First-principles data

[MACE-MPA-0 (machine-learned potential)] BiGaSnTe (space group R3m), neutral Ga_Bi, relative to the pure elements, supercell of 28 atoms (remark: doubtful: it includes the strain energy of another functional's geometry): formation energy = 0.56 eV
[r2SCAN] WMo9Ge4Si2 (space group P1), neutral W_Mo (site 2 of 8), 32-atom supercell: density of states within about 0.4 eV of the Fermi level = 0.598 states/eV per atom
[r2SCAN] La5Ru2Zn (space group Fmmm), Hf_La (3-fold site), 1/20 substitution: substitution energy = 0.58 eV
[TASK] Ga2Al2TeSe5 (space group P1): calculated band gap = 1.90 eV
[HSE06] CaNiCN(100) (space group P4/nmm), t_film = 10.3 Å: density of states within about 0.2 eV of the Fermi level = 0.276 states/eV per atom
[PBEsol] Ag2AsS3(010) (space group Imm2), t_film = 5.7 Å: surface energy = 0.27 J/m²
[r2SCAN] La5In3O (space group Fmmm), Sn_In (9-fold site), 1/12 substitution: substitution energy = -0.71 eV
[PBEsol] CdZn3S4 (space group P-4m2), Sb_Zn (site 1 of 2), 1/12 substitution: substitution energy = 3.47 eV
[WC] Ag2Au2Sn (space group Cm) (remark: doubtful: it includes the strain energy of another functional's geometry): energy of mixing from Ag4Sn and Au4Sn in the I4/m structure = -44.67 meV/atom
[PET-OMat-S (machine-learned potential)] Sc7Ge2Te2 (space group Imm2): formation energy = -0.82 eV per atom
[LDA] B2 ScZn(110) (space group Pm-3m), t_film = 14.0 Å: density of states within about 0.2 eV of the Fermi level = 1.145 states/eV per atom
[r2SCAN] Heusler NbCo2Al (space group Fm-3m), Mg substituting for Co, 12.5% Mg: lattice constant a = 5.997 Å, mean distance from the doped site to its 8 nearest neighbours = 2.654 Å, change in volume per atom = 3.401 %
[rSCAN] YPd6Bi (space group P4/mmm): density of states within about 0.4 eV of the Fermi level = 0.412 states/eV per atom
[r2SCAN] MnFe2Ni(11-20) (space group R-3m), t_film = 3.6 Å: density of states within about 0.2 eV of the Fermi level = 0.649 states/eV per atom, spin polarisation near the Fermi level = -52.00 %, largest spin moment on one atom = 4.106 μB
[PBEsol] Sr2Pd3CuZn4 (space group P-4m2): formation energy = -0.42 eV per atom
[PBEsol] SnGe3C2(11-20) (space group P3m1), t_film = 7.2 Å: surface energy = 0.94 J/m²
[HSE06] NbW(110) (space group Amm2), t_film = 8.3 Å: density of states within about 0.2 eV of the Fermi level = 0.709 states/eV per atom
[r2SCAN+D4] rutile magnesium fluoride(100), t_film = 13.9 Å: calculated smallest direct gap = 7.662 eV; vs expt.: bulk MgF2 (P42/mnm): optical gap = 11.8 eV (single crystal)
[HSE06] Ga3Al4P3Sb4 (space group Cm), neutral v_Sb (site 1 of 4), relative to the pure elements, supercell of 42 atoms (remark: doubtful: it includes the strain energy of another functional's geometry): formation energy = 3.56 eV
[HSE06] InAlPSb (space group P3m1): elastic constant C33 = 131.8 GPa, elastic constant C44 = 26.33 GPa, Poisson's ratio (Hill average) = 0.272, Vickers hardness (empirical estimate) = 4.796 GPa
[PBEsol] L12 PtCu3(311), t_film = 5.5 Å: work function = 4.88 eV
[PBEsol+DMFT] YMn2B2 (space group I4/mmm): calculated band gap = 0.00 eV
[MACE-MPA-0 (machine-learned potential)] Zn6SiGe2O12 (space group P1): formation energy = -1.88 eV per atom
[rMS-RPBEl] Mg14NiSn (space group P-6m2), neutral Mg vacancy (next to 10 Mg and 2 Sn), 32-atom cell: density of states within about 0.4 eV of the Fermi level = 0.387 states/eV per atom
[r2SCAN] Cu2I3(010) (space group Cc), t_film = 12.3 Å: density of states within about 0.2 eV of the Fermi level = 0.928 states/eV per atom
[SevenNet-0 (machine-learned potential)] Ir5Al6 (space group Immm): shear modulus (Hill average) = 32.04 GPa, Young's modulus (Hill average) = 90.30 GPa, Poisson's ratio (Hill average) = 0.409, longitudinal speed of sound in a polycrystal = 4.251 km/s, transverse speed of sound in a polycrystal = 1.669 km/s, elastic Debye temperature = 229.7 K
[PBEsol] K3TaSe2Po2 (space group Fmm2), W_Ta, 1/4 substitution (remark: doubtful: the cell isn't fully relaxed): substitution energy = 2.19 eV
[r2SCAN] Mg4Pd3In (space group P4/mmm): lattice constant a = 4.466 Å, lattice constant c = 6.857 Å
[GW (G0W0 from r2SCAN)] trigonal lithium niobate: calculated widest gap near the Fermi level = 5.321 eV, calculated gap between filled and empty levels = 5.321 eV; vs expt.: optical gap = 3.81 eV (optical absorption)
[PBEsol] CsBaTeF (space group P4/nmm): lattice constant a = 4.940 Å, lattice constant c = 10.72 Å, density = 5.293 g/cm³, mean distance to the nearest neighbour = 3.120 Å, mean distance from Ba to its 4 nearest neighbours = 2.685 Å
[HSE06] EuCdSn(10-10) (space group P63mc), t_film = 12.7 Å: calculated band gap = 0.00 eV
[r2SCAN] Sr3AsSb(100) (space group Pmmn), t_film = 9.5 Å: electron affinity = 2.44 eV